ScTe₂ [P-3m1, no. 164]
functional: rVV10
net magnetic moment μ: 0.0 μ_B/atom

B₃As₂P [Cmc2₁, no. 36], Hᵢ center
functional: the study of a defect in HSE06 (with r2SCAN's lattice and size correction)
donor ionisation energy EC − ED calculated with HSE06: 1.26 eV
HSE06 acceptor ionisation energy of the defect, measured from the top of the valence band: 0.70 eV
HSE06 depth of the defect's deepest level from the nearer band edge: 0.70 eV
E_f(H_i⁺, EF = E_VBM) from HSE06 referenced to H₂(g): 2.58 eV

FeRuIrGe [P4/nmm]
functional: DFT-r2SCAN
V/N: 14 Å³ per atom

CaSiN₂ [P2₁2₁2₁, no. 19]
functional: DD-r2SCANH
calculated band gap: 5.5 eV
measured: CaSiN2 (Pbca): optical gap 4.5 eV (at an unstated temperature, by diffuse reflectance)